Within DFT-r2SCAN, tetragonal Fe2HfF8 (space group I-42m) is found to have a volume of 11.7 Å³ per atom.
Within r²SCAN+D3(BJ), YCuBi2 (space group P4/nmm) is found to have a volume of 24.1 Å³ per atom.
Within PET-MAD-S 1.6 (machine-learned potential), monoclinic ZrTi2Te4 (space group C2/m) is found to have a volume of 26.1 Å³ per atom.
Experimentally, Mg2CeSi2 (P4/mmm) has a volume of 20.83 Å³/atom (diffraction). Within DFT-r2SCAN, tetragonal Mg2CeSi2 (space group P4/mmm) (remark: doubtful) is found to have a volume of 20.9 Å³ per atom.
Within rev-vdW-DF2, monoclinic ordered Sn0.5Ge0.5Se0.5Te0.5 (space group Pm) is found to have a volume of 27.6 Å³ per atom.
Within DFT-PBEsol, orthorhombic Pt6Pd5Ga (space group Immm) is found to have a volume of 14.7 Å³ per atom.
Within DFT-r2SCAN, triclinic Ir4P3N5 (space group P1) is found to have a volume of 11.4 Å³ per atom.
AuAg2SiSe4 (space group I-42m) was studied in DFT-PBEsol, where its volume equals 24.1 Å³ per atom.
orthorhombic AuAg (space group Pmma) was studied in DFT-PBEsol, where its volume equals 16.8 Å³ per atom.
monoclinic Sc3Te2Se2 (space group C2/m) was studied in r²SCAN+rVV10, where its volume equals 25.0 Å³ per atom.
Within DFT-r2SCAN, In2AlGaNAs3 (space group Aem2) is found to have a volume of 21.8 Å³ per atom.
Within DFT-HSE06, orthorhombic MgAlInTe4 (space group Ama2) is found to have a volume of 34.2 Å³ per atom.
Cd3Zn2Se2Te3 (space group Imm2) was studied in DFT-PBEsol, where its volume equals 29.1 Å³ per atom.
PdInF6 (space group C2/m) was studied in rev-vdW-DF2, where its volume equals 14.2 Å³ per atom.
Within MACE-MPA-0 (machine-learned potential), Sc2Zn3Al (space group P63/mmc) is found to have a volume of 17.0 Å³ per atom.
Mn10FeOs (space group P1) was studied in DFT-PBEsol, where its volume equals 10.6 Å³ per atom.